SrFe2O6 (P-31m); r²SCAN, for its lowest face; surface formation energy per unit area 0.73 J/m^2; surface IP 6.70 eV
defect chalcopyrite CdGa2Te4 (I-4); r2SCAN meta-GGA; r2SCAN-calculated ε_inf 8.70
Hf5Ge3 (P63/mcm); DFT (PBEsol); mean atomic volume 18.6 Å3/atom
MgTi3 (Pm-3m), (111) surface; r2SCAN meta-GGA; WF 4.05 eV
(100)-oriented Nd3NS3 surface (Pnma); band alignment in G0W0 (on r²SCAN's bands) (remark: 4f levels left out); ionization energy (G0W0) 5.64 eV; G0W0 electron affinity 3.36 eV; G0W0 valence band offset E_v(Si) − E_v(material) for the most stable surface -0.29 eV; quasiparticle barrier height min(Φ_e, Φ_h) from Si at the G_0W_0 level -0.29 eV; G0W0 electron injection barrier from Si at the most stable facet 1.26 eV
Zn2TaN3 (Cmc2_1), zinc self-interstitial; the study of a defect (r²SCAN, against HSE06's band edges); formation energy of the defect with the Fermi level at mid-gap, under growth conditions that favour it 2.44 eV; interstitial E_f at E_F = E_g/2 (elemental chemical potential) 2.44 eV
Zr3TaN2 (P2_1/m); r2SCAN meta-GGA; crystal density 8.75 g/cm^3; energy relative to competing phases 72 meV per atom; E_coh 7.04 eV per atom; density of states at the Fermi level 0.36 per eV per atom
Nb2F5 (Im-3m); r²SCAN+rVV10; maximum magnetic moment on an individual atom 0.06 μ_B
Rb2Mo3O10 (C2/c); HSE06 hybrid DFT; ΔE_f -2.04 eV per atom
InAlO3 (P6_3/mmc); HSE06, of the electrons alone, at long wavelengths; birefringence 0.067; optical refractive index 1.868
TiVO4 (P2/c); r²SCAN+U; calculated direct band gap 0.59 eV
(0001)-oriented KTlCO3 surface (P-3m1); band alignment in G0W0 (on r²SCAN's bands); ionization energy (G0W0) 6.48 eV; E_vac − E_CBM (G0W0, most stable face) 2.34 eV
Ag2CdSiTe4 (I-4); a search for surface states (r²SCAN+rVV10) (remark: a learned potential puts a cut that couldn't be used 0.07 J/m² lower); surface band gap (semilocal DFT) 0.89 eV
Ga2V4O9 (C2/c); r²SCAN+U; net spin moment 0.00 Bohr magnetons per atom
(10-10)-oriented Zr3AlC2 MAX phase surface (P6_3/mmc); r2SCAN meta-GGA; WF 3.35 eV
K16SnSi7Se8S16 (Cm); r²SCAN+rVV10; crystal density 2.55 g/cm^3; energy relative to competing phases 15 meV per atom; E_coh 3.78 eV per atom
YAlN2 (Pmc2_1); a search for surface states (r²SCAN) (remark: may differ on a face or cut of like energy); calculated energy depth to which empty surface states extend into the bandgap 0.50 eV; calculated extent of occupied surface states into the band gap 0.00 eV; calculated total in-gap energy width of surface states 0.50 eV
C5H9O2N (P2_1/c); r²SCAN+rVV10; mean atomic volume 7.6 Å3/atom [experiment: volume 7.98 Å³/atom (120 K, diffraction)]
Mg2CdTe3 (Cc); r2SCAN meta-GGA; net spin moment 0.00 Bohr magnetons per atom
(130)-oriented Mo3FeB3 surface (Cmcm); r2SCAN meta-GGA (remark: on (130), nearest to Fe); N2 dissociation barrier starting from the gas-phase molecule at the r2SCAN level 0.10 eV
GaAlO3 (Pna2_1); HSE06 hybrid DFT; ΔE_f -2.53 eV per atom
AgAlS2 (P3m1); r2SCAN meta-GGA; mean atomic volume 18.3 Å3/atom [experiment: volume 18.14 Å³/atom (diffraction)]
La4Sn2O (I4/mmm); r²SCAN+rVV10; net spin moment 0.21 Bohr magnetons per atom
NH4ScAs2O7 (P2_1/c); HSE06 hybrid DFT; ΔE_f -1.49 eV per atom